Computed values

Au1 Mg1 Pd1 in #107 by SOGGA11 -> volume 16.9 Å³/atom
CrB-type vanadium monoboride, -2.4% uniaxial strain along [010] by WC -> volume 8.8 Å³/atom; vs experimental value: unstrained VB (Cmcm): volume = 9.16 Å³/atom (295 K, diffraction)
C1 Ge1 Si4 in #8 by HSE12s -> volume 17.0 Å³/atom
Ba2 In1 O4 in #139 by AM05 -> volume 17.1 Å³/atom
Ba2 Bi1 Hg1 Sb1 in #11 by DFT-PBEsol -> volume 37.3 Å³/atom
Mo1 Pt1 in #51, -1.6% biaxial strain in the (010) plane by r²SCAN+SOC -> volume 14.8 Å³/atom
Ba1 Bi1 Ca1 H1 in #187 by DFT-r2SCAN -> volume 29.6 Å³/atom
Ge2Si in Imm2, -4.5% uniaxial strain along [001] by TM -> volume 21.1 Å³/atom
Co1 P1 Pd1 in #129 by SevenNet-0 (machine-learned potential) -> volume 12.7 Å³/atom
Cr1 Ni10 V1 in #12 by DFT-PBEsol -> volume 10.5 Å³/atom
Br1 Cl1 I4 in #1 by PET-OMAD-S+D3(BJ) (machine-learned potential) -> volume 35.0 Å³/atom
Hf2SnSSe5 in P3m1, +0.8% uniaxial strain along [11-20] by rev-vdW-DF2 -> volume 25.5 Å³/atom
Hg1 O2 Zn1 in #15 by AM05 -> volume 12.8 Å³/atom
HfPb2GeO8 in Imm2 by DFT-r2SCAN -> volume 12.4 Å³/atom
bismuth antimonate in #88 by DFT-r2SCAN -> volume 13.6 Å³/atom; vs experimental value: BiSbO4 (C2/c): volume = 12.86 Å³/atom (293 K, diffraction)
Al1 Mg1 Zr2 in #139 by optB88-vdW -> volume 20.7 Å³/atom
Au3 V1 in #139 by DFT-r2SCAN (remark: not the ground state) -> volume 16.9 Å³/atom
Na2CaGeCl6 in R3, -1.5% biaxial strain in the (0001) plane by PET-OMAD-S (machine-learned potential) -> volume 25.1 Å³/atom
Ca2 In1 O6 Sb1 in #12, -0.8% biaxial strain in the (100) plane by optPBE-vdW -> volume 13.0 Å³/atom
Br1 Cl1 N1 in #2 by HSE06+D3 -> volume 29.8 Å³/atom
Ba1 In1 Sb1 in #36 by DFT-r2SCAN -> volume 38.0 Å³/atom
Al3 Co1 Ge2 Sc3 in #189, +1% biaxial strain in the (10-10) plane by DFT-PBEsol -> volume 16.7 Å³/atom
Cu2GaBS4 in I-4, +1.5% uniaxial strain along [100] by r²SCAN+SOC -> volume 16.3 Å³/atom
A15 Nb3Ir, +1% biaxial strain in the (001) plane by r²SCAN+SOC -> volume 17.3 Å³/atom; vs experimental value: unstrained Nb3Ir (Pm-3n): volume = 16.89 Å³/atom (diffraction)
Ca1 Ir1 Ru1 Sn2 in #119 by PET-OMAD-S (machine-learned potential) -> volume 21.4 Å³/atom
Cd2SSe in R3m, -1.5% biaxial strain in the (0001) plane by DFT-PBEsol -> volume 26.0 Å³/atom
Ba3 O1 Se4 Si1 in #160 by DFT-PBEsol -> volume 29.6 Å³/atom
LiAu2BiCl6 in R-3 by DFT-r2SCAN -> volume 24.5 Å³/atom
Cd1 Hg1 Te4 Zn2 in #115 by PET-OMat-S (machine-learned potential) -> volume 32.9 Å³/atom
magnesium gallium selenide in #82 by DFT-r2SCAN -> volume 25.6 Å³/atom
VW2NbC4 in Cmmm by HSE12s -> volume 10.0 Å³/atom
Nb5Al3 in Cmmm by HISS -> volume 17.0 Å³/atom